At the HSE06 level, ZrCu₄Te₄ [P4̄3m] shows a calculated band gap E_g of 2.03 eV.
As measured, LaOS (Cmce) has an optical gap of 2.56 eV (the onset of absorption within the sulphur pairs, at an unstated temperature, by diffuse reflectance, on a powder). According to G0W0 with spin-orbit coupling, LaOS [Cmce] has a calculated band gap E_g of 3.05 eV.
At the HSE06 level, LuBi8In3Nb4O28 [P2/m] shows a calculated band gap E_g of 3.11 eV.
According to HSE06, BiCuTe2 [P3m1] has a calculated band gap E_g of 1.05 eV.
According to r²SCAN+rVV10, Be₂PbK₂F₈ [R3̄m] has a calculated band gap E_g of 6.09 eV.
At the r²SCAN+rVV10 level, CdSnGeAsP [P1] shows a calculated band gap E_g of 0.00 eV.
At the HSE06 level, NiDySi [Pnma] (remark: 4f levels left out) shows a calculated band gap E_g of 0.00 eV.
According to HSE06, Ti₄ZrN [C2/c] has a calculated band gap E_g of 0.00 eV.
At the HSE06 level, Au₃Te₆Se₄ [P1̄] shows a calculated band gap E_g of 0.00 eV.
According to r²SCAN, Ta3CAs [Cmcm] (no spin) has a calculated band gap E_g of 0.00 eV.
According to HSE06, PrNaO₂ [I4₁/amd] (remark: 4f levels left out) has a calculated band gap E_g of 4.74 eV.
At the r²SCAN+U level, melilite-type MnBa₂Ge₂O₇ shows a calculated band gap E_g of 2.61 eV.
At the GW (G₀W₀@r²SCAN) level, Zn5TeSe4 [I-4m2] (start: r²SCAN) shows a calculated band gap E_g of 2.36 eV.
According to r²SCANh, B₁₆SbAs₈P₇ [I4̄] has a calculated band gap E_g of 1.69 eV.
When GaAs0.5P0.5 (alloy, F-43m) is measured, the band gap is 2.0 eV (300 K). According to HSE06, CuPt-ordered GaAs₀.₅P₀.₅ has a calculated band gap E_g of 1.86 eV.
According to HSE06, K2TeSe2 [Cmc21] has a calculated band gap E_g of 1.28 eV.